{"formula": "tetragonal Al4P3As", "sg": "P-4m2", "case": "(001)-plane biaxial strain: +1%", "xc": "GFN1-xTB (tight binding)", "volume [Å³/atom]": 21.7}
{"formula": "rhombohedral MgVI4", "sg": "R-3m", "xc": "HSE06+D3(BJ)", "calculated bandgap [eV]": 3.47}
{"formula": "tetragonal Cs2TiBr5I", "sg": "I4mm", "xc": "LDA", "mh* (harmonic average over directions) [m0]": 0.665}
{"formula": "monoclinic AgMnO2", "sg": "C2/m", "case": "(100)-plane biaxial strain: +2%", "xc": "mBEEF", "remark": "not the ground state; doubtful: so small a gap may close between the k-points", "calculated bandgap [eV]": 0.08, "lab value": "unstrained AgMnO2 (C2/m): band gap 1.43 eV (powder, indirect optical transition)"}
{"formula": "trigonal AgCu2Al2", "sg": "P3m1", "xc": "EAM (force field)", "min. optical phonon freq. at Γ (imag. as negative) [cm-1]": 97.90}
{"formula": "tetragonal Cs2TeCl4I2", "sg": "I4/mmm", "xc": "PBEsol", "incompressibility [GPa]": 11}
{"formula": "tetragonal NbAu4", "sg": "I4/m", "case": "under uniaxial strain of -2.4% in the [001] direction, other dimensions fixed", "xc": "r²SCAN", "remark": "without LO-TO splitting", "highest phonon wavenumber at q = 0 (without LO–TO splitting) [cm-1]": 169}
{"formula": "3R β-CuCNS", "case": "-1% uniaxial strain parallel to [11-20]", "xc": "PBEsol", "static dielectric constant": 5.7}
{"formula": "tetragonal CdZn3O4", "sg": "P-4m2", "case": "-0.5% uniaxial strain parallel to [001]", "xc": "r²SCAN", "calculated lowest direct bandgap [eV]": 0.665, "lab value": "CdZn3O4 (alloy, P63mc): band gap 2.46 eV (film, near-band-edge luminescence)"}
{"formula": "hexagonal CuCo5", "sg": "P-62m", "xc": "PET-OMat-S (machine-learned potential)", "volume [Å³/atom]": 11.0}
{"formula": "SiC", "sg": "Imm2", "case": "+2.25% biaxial strain in the (010) plane", "xc": "CHGNet 0.3.0 (machine-learned potential)", "volume [Å³/atom]": 11.1, "lab value": "unstrained SiC (R3m): volume 10.35 Å³/atom (diffraction)"}
{"formula": "Ti6TaSiC4", "sg": "P-6m2", "xc": "vdW-DF2", "volume [Å³/atom]": 13.2}
{"formula": "VMoSi4", "sg": "C2/m", "xc": "LDA", "remark": "doubtful: it includes the strain energy of another functional's geometry", "formation enthalpy [eV per atom]": -0.53}
{"formula": "Ag2CdSiSe4", "sg": "I-42m", "case": "-0.5% uniaxial strain along [001]", "xc": "r²SCAN", "volume [Å³/atom]": 25.7}
{"formula": "orthorhombic BeZnSeTe", "sg": "Pmm2", "case": "+2.4% uniaxial strain parallel to [001]", "xc": "PBEsol", "remark": "without LO-TO splitting", "highest phonon wavenumber at q = 0 (without LO–TO splitting) [cm-1]": 488}
{"formula": "trigonal W3Mo3Al2C4", "sg": "P-3m1", "xc": "HSE06", "formation enthalpy [eV per atom]": 0.06}